Computed values

- AgIn₅Se₈ (P4̄2m, no. 111), hole carriers: r2SCAN + spin-orbit coupling (remark: The undoped crystal's own electrons and holes change the coefficient by 10 μV/K or more up to 10¹⁸ per cm³ at 600 K and up to 10¹⁹ at 900 K, and the second set's often at heavier doping and lower temperature too. Those values, of which some even have their sign reversed, hang on the gap, and on giving electrons and holes the same relaxation time. r2SCAN usually makes a gap too narrow. HSE06 gives these bands a gap of 1.19 eV) Seebeck coefficient at 900 K (doping 1e+18 per cm³) -180 μV/K, Seebeck coefficient at 900 K (doping 1e+19 per cm³) 438 μV/K, Seebeck coefficient at 900 K (doping 1e+20 per cm³) 360 μV/K, Seebeck coefficient at 900 K (doping 1e+21 per cm³) 158 μV/K
- InO(OH) (Pmn2₁, no. 31): r2SCAN rms displacement along one axis at 298 K (In) 0.067 Å, rms displacement along one axis at 298 K (O) 0.077 Å, rms displacement along one axis at 298 K (H) 0.128 Å
- AuAlSe2 (Ibam), at 300 K: r2SCAN+rVV10 lattice thermal conductivity within one 100 nm grain (a) 2.4 W/(m K), lattice thermal conductivity within one 100 nm grain (b) 0.68 W/(m K), lattice thermal conductivity within one 100 nm grain (c) 4.7 W/(m K)
- TiMnCoSi (F4̄3m, no. 216): r2SCAN rms displacement along one axis at 0 K (Ti) 0.037 Å, rms displacement along one axis at 0 K (Mn) 0.035 Å, rms displacement along one axis at 0 K (Co) 0.036 Å, rms displacement along one axis at 0 K (Si) 0.044 Å
- pavonite (AgBi₃S₅): r2SCAN + spin-orbit coupling (remark: The undoped crystal's own electrons and holes change the coefficient by 10 μV/K or more up to 10¹⁹ per cm³ at 600 K and up to 10²⁰ at 900 K, and the second set's often at heavier doping and lower temperature too. Those values, of which some even have their sign reversed, hang on the gap, and on giving electrons and holes the same relaxation time. r2SCAN usually makes a gap too narrow. HSE06 gives these bands a gap of 0.64 eV) undoped conductivity over relaxation time (best conducting, 300 K) 0.0043 ×10¹⁸ per Ω m s, undoped conductivity over relaxation time (best conducting, 600 K) 0.34 ×10¹⁸ per Ω m s, undoped conductivity over relaxation time (best conducting, 900 K) 1.9 ×10¹⁸ per Ω m s, undoped conductivity over relaxation time (second, 300 K) 0.0019 ×10¹⁸ per Ω m s, undoped conductivity over relaxation time (second, 600 K) 0.15 ×10¹⁸ per Ω m s, undoped conductivity over relaxation time (second, 900 K) 0.91 ×10¹⁸ per Ω m s
- CuAu-ordered CuInS₂ (P4̄m2, no. 115): r2SCAN static dielectric constant 12.1 [experiment: CuInS2 (I-42d): static permittivity = 10.2 (4.2 K, exciton series in photoluminescence)]
- Li₃VO₄·8H₂O (P1, no. 1): r2SCAN refractive indices for light polarised (at θ = 5° from z and φ = −57° from x) 1.532, refractive indices for light polarised (at θ = 86° from z and φ = 164° from x) 1.541, refractive indices for light polarised (at θ = 87° from z and φ = 74° from x) 1.550
- Ti₅Si₃ (I4/mcm, no. 140): r2SCAN rms displacement along one axis at 0 K (Ti) 0.041 Å, rms displacement along one axis at 0 K (Si) 0.046 Å
- rhombohedral Sb2Se3 (R-3m), electrons: HSE06 + spin-orbit coupling Seebeck coefficient at 300 K (doping 1e+18 per cm³) -227 μV/K, Seebeck coefficient at 300 K (doping 1e+19 per cm³) -94 μV/K, Seebeck coefficient at 300 K (doping 1e+20 per cm³) -45 μV/K
- Sm(SO₄)(OH) (P2₁/c, no. 14): r2SCAN vibrational free energy (50 K) 116 meV/atom, vibrational free energy (100 K) 114 meV/atom, vibrational free energy (200 K) 106 meV/atom, vibrational free energy (298 K) 92 meV/atom, vibrational free energy (600 K) 18 meV/atom, vibrational free energy (1000 K) -129 meV/atom
- Bi₄GeTe₆S (P3̄m1, no. 164): r2SCAN + spin-orbit coupling (remark: The undoped crystal's own electrons and holes change the coefficient by 10 μV/K or more up to 10¹⁹ per cm³ at 300 K, up to 10²⁰ at 600 K and up to 10²⁰ at 900 K, and the second set's often at heavier doping and lower temperature too. Those values, of which some even have their sign reversed, hang on the gap, and on giving electrons and holes the same relaxation time. r2SCAN usually makes a gap too narrow. HSE06 gives these bands a gap of 0.07 eV) undoped conductivity over relaxation time (a, 300 K) 0.73 ×10¹⁸ per Ω m s, undoped conductivity over relaxation time (a, 600 K) 2.5 ×10¹⁸ per Ω m s, undoped conductivity over relaxation time (a, 900 K) 4.8 ×10¹⁸ per Ω m s
- baddeleyite (ZrO₂), electron carriers: PBEsol on HSE06 bands density of states mass of all valleys at 300 K 2.5 m_e, effective density of states at 300 K 9.9 ×10¹⁹ per cm³, modelled Seebeck coefficient at 1e18 per cm3 at 300 K -550 μV/K, modelled highest power factor at 300 K 6.9 μW/(cm K²), electronic permittivity 4.60, static permittivity 20.5
- Cu₂Ga₂SeS₃ (C2, no. 5): r2SCAN formation energy -0.67 eV/atom
- MgTe (R-3m), at 300 K: r2SCAN+rVV10 lattice thermal conductivity (a) 9.2 W/(m K), lattice thermal conductivity (b) 9.2 W/(m K), lattice thermal conductivity (c) 1.4 W/(m K)
- NiN₂Se₂ (C2/m, no. 12), electron carriers: HSE06 + spin-orbit coupling highest power factor over relaxation time (300 K) 60 ×10¹⁰ W/(m K² s), highest power factor over relaxation time (600 K) 120 ×10¹⁰ W/(m K² s), highest power factor over relaxation time (900 K) 150 ×10¹⁰ W/(m K² s)
- rock-salt PbTe (Fm-3m), at 300 K: r2SCAN+rVV10 frequency below which heat is carried in 100 nm grains (50%) 45 cm-1, frequency below which heat is carried in 100 nm grains (90%) 87 cm-1
- MoO2Br2 (Cc), holes: r2SCAN + spin-orbit coupling (remark: The undoped crystal's own electrons and holes change the coefficient by 10 μV/K or more up to 10¹⁸ per cm³ at 900 K, and the second set's often at heavier doping and lower temperature too. Those values hang on the gap, and on giving electrons and holes the same relaxation time. r2SCAN usually makes a gap too narrow. HSE06 gives these bands a gap of 1.98 eV) Seebeck coefficient at 600 K (doping 1e+18 per cm³) 711 μV/K, Seebeck coefficient at 600 K (doping 1e+19 per cm³) 514 μV/K, Seebeck coefficient at 600 K (doping 1e+20 per cm³) 320 μV/K, Seebeck coefficient at 600 K (doping 1e+21 per cm³) 147 μV/K
- TiNb₃O₆ (R3̄, no. 148), hole carriers: HSE06 + spin-orbit coupling Seebeck coefficient at 300 K (doping 1e+18 per cm³) 664 μV/K, Seebeck coefficient at 300 K (doping 1e+19 per cm³) 466 μV/K, Seebeck coefficient at 300 K (doping 1e+20 per cm³) 270 μV/K, Seebeck coefficient at 300 K (doping 1e+21 per cm³) 93 μV/K
- Sr₃Sc₄O₉ (R3, no. 146): HSE06 electronic permittivity 3.73, refractive index 1.93, birefringence 0.038, reflectance below the gap 0.101, electronic polarisability 24.9 Å³ per formula unit
- Y₄O₄S₃ (Amm2, no. 38), at 300 K: r2SCAN median speed (heat carriers along the best direction) 2.2 km/s, median lifetime (heat carriers along the best direction) 5.3 ps
- C₅H₅Cs (Pnma, no. 62): r2SCAN+rVV10 vibrational free energy (50 K) 202 meV/atom, vibrational free energy (100 K) 200 meV/atom, vibrational free energy (200 K) 192 meV/atom, vibrational free energy (298 K) 180 meV/atom, vibrational free energy (600 K) 123 meV/atom, vibrational free energy (1000 K) 10 meV/atom
- ZnSb₂ (P2₁/c, no. 14), electron carriers: r2SCAN + spin-orbit coupling (remark: The undoped crystal's own electrons and holes change the coefficient by 10 μV/K or more up to 10¹⁸ per cm³ at 600 K and up to 10¹⁹ at 900 K, and the second set's often at heavier doping and lower temperature too. Those values hang on the gap, and on giving electrons and holes the same relaxation time. r2SCAN usually makes a gap too narrow. HSE06 gives these bands a gap of 0.80 eV) Seebeck coefficient at 900 K (doping 1e+18 per cm³) -49 μV/K, Seebeck coefficient at 900 K (doping 1e+19 per cm³) -340 μV/K, Seebeck coefficient at 900 K (doping 1e+20 per cm³) -238 μV/K, Seebeck coefficient at 900 K (doping 1e+21 per cm³) -80 μV/K
- MnCrAsO₆ (P4₂nm, no. 102): r2SCAN+U and HSE06 elastic constant (C11) 315 GPa, elastic constant (C12) 222 GPa, elastic constant (C13) 153 GPa, elastic constant (C33) 513 GPa, elastic constant (C44) 151 GPa, elastic constant (C66) 249 GPa
- Sr2MnTeO6 (I4/m): r2SCAN+U percent change of axes for 1 percent of volume (a) 0.36, percent change of axes for 1 percent of volume (c) 0.28